First-principles data

When URhGa (P-62m) is measured, a = 7.006 Å (295 K). At the PBEsol level, URhGa [P-62m] shows a lattice constant a of 6.731 Å and a lattice constant c of 4.073 Å.
At the r²SCAN level, tantalum incorporated on the titanium sublattice (TaTi) in CaTi2O4 [Cmcm] (1 of 12 replaced) shows a lattice constant a of 3.093 Å, a lattice constant b of 9.712 Å, a lattice constant c of 10.05 Å, a mean distance from the doped site to its 6 nearest neighbours of 2.072 Å and a change in volume per atom of 0.995 %.